How well do first-principles methods describe Na14Al4O13 (P21/c)?

### Volume
| source | value | notes |
|---|---|---|
| r2SCAN meta-GGA | 13.32 Å³/atom | calculated |
| expt. | 13.51 Å³/atom | diffraction |